Computed values

| crystal | space group | system | functional | remark | result | measured |
|---|---|---|---|---|---|---|
| ordered BaS0.5Te0.5 | #160 | - | HSE | - | calculated band-gap energy 3.05 eV | - |
| Na2RbSe4Ta | #121 | at 2 GPa | LC-ωPBE+SOC | - | calculated direct band gap 7.538 eV | - |
| HfSeTe | #156 | - | rVV10 | - | D(E) averaged from about 0.4 eV below to about 0.4 eV above E_F 0.214 states/eV per atom | - |
| MgZn3O4 | P-4m2 | +3% biaxial strain in the (001) plane | rigid-ion Morse (force field) | - | atomic volume 11.8 Å³/atom | - |
| In3Sn | #221 | - | GGA-PBEsol | - | ΔH_f 0.00 eV per atom | - |
| InTi2W | #123 | +1% uniaxial strain along [110] | HSE03+SOC | - | atomic volume 17.4 Å³/atom | - |
| Co3GePdSi3 | #146 | - | optB86b-vdW | doubtful: it includes the strain energy of another functional's geometry | ΔH_f -0.40 eV per atom | - |
| As3CdGeIn2Sb | #8 | +1.5% uniaxial strain along [010] | SevenNet-l3i5 (machine-learned potential) | - | frequency of the lowest Γ-point optical mode (negative values denote imaginary frequencies) 47.10 cm-1 | - |
| AgCsMgTe2 | #119 | - | PET-OMat-S+D3(BJ) (machine-learned potential) | - | atomic volume 32.3 Å³/atom | - |
| InTi5 | #189 | +1% biaxial strain in the (0001) plane | HSE | - | calculated band-gap energy 0.00 eV | - |
| Ba3P2O2Se6 | P-3m1 | +0.75% biaxial strain in the (0001) plane | DD-RSH-CAM+SOC | - | calculated band-gap energy 2.62 eV | - |
| CaScSe2 | P4/mmm | - | r²SCAN | - | bulk modulus B 67 GPa | - |
| KOsF6 | R-3 | - | SevenNet-0 (machine-learned potential) | - | atomic volume 15.9 Å³/atom | volume 15.14 Å³/atom (diffraction) |
| LuSc3O6 | R3 | - | WC | - | calculated band-gap energy 4.24 eV | - |
| CaSnS2 | P4/mmm | - | vdW-DF3-opt2 | doubtful | ΔE (vs. P21/m phase) -18.83 meV per atom | - |
| ordered Hf0.8Zr0.2SSe | #156 | - | rVV10 | doubtful: the gap is so narrow that the bands may be inverted | CBM effective mass 0.63 mₑ | - |
| Al2FeIr2PtTi2 | #115 | - | HSEsol | without LO-TO splitting | highest-frequency Γ mode without LO–TO splitting 392 cm-1 | - |
| Ag2HgS2Se2Sn | #5 | - | HSE | - | ΔH_f -0.33 eV per atom | - |
| ordered In0.5Al0.25Ga0.25Se | #5 | - | r²SCAN | - | frequency of the lowest Γ-point optical mode (negative values denote imaginary frequencies) 10.27 cm-1; average ε_∞ 7.418; direction-averaged n(0) 2.724 | - |
| ordered MgS0.5Te0.5 | #160 | +1.5% shear strain between [1-100] and [0001] | HSE | - | calculated band-gap energy 2.32 eV | - |
| In2SnPb | I-4m2 | -2% uniaxial strain along [010] | LDA | - | atomic volume 26.2 Å³/atom | - |
| BaSr3O8 | Immm | - | r2SCAN+D3(BJ) | - | CBM effective mass 0.61 mₑ | - |
| CrMoV2 | #225 | -0.75% uniaxial strain along [110] | BLYP | - | atomic volume 13.9 Å³/atom | - |
| zinc germanate | #121 | on the lattice of Zn2SiO4 | DD-r2SCANH | - | calculated band-gap energy 5.59 eV | unstrained Zn2GeO4 (R-3): band gap 4.68 eV |
| Ca2O8Pb3 | #12 | at 5 GPa | MACE-MPA-0+D3(BJ) (machine-learned potential) | - | atomic volume 14.7 Å³/atom | - |
| BrCaClO2Sr2 | #107 | - | GGA-PBEsol | - | CBM effective mass 0.33 mₑ | - |
| LaMo2N6Y | #6 | - | r²SCAN | - | calculated band-gap energy 1.54 eV | - |
| CuAu-ordered copper aluminum diselenide | #115 | +1.6% uniaxial strain along [110] | PET-MAD-S 1.6+D3(BJ) (machine-learned potential) | - | elastic strain energy 0.630 meV per atom; axial stress under uniaxial loading (tensile positive) 0.620 GPa | - |
| AgMg4Rb3Sb4 | #107 | - | GGA-PBEsol | - | Γ-point frequency of the computational cell's topmost phonon branch 297.3 cm-1 | - |
| AuCd5 | #189 | on the lattice of AuAg5 | GGA-PBEsol | - | electron-phonon resistivity at 300 K 3.9 uOhm cm | - |
| MgZnO2 | Pmmn | at 4 GPa | GGA-PBEsol | without LO-TO splitting | highest-frequency Γ mode without LO–TO splitting 541 cm-1 | - |
| Au4Y | #139 | - | vdW-DF-cx | - | ΔH_f -0.50 eV per atom | - |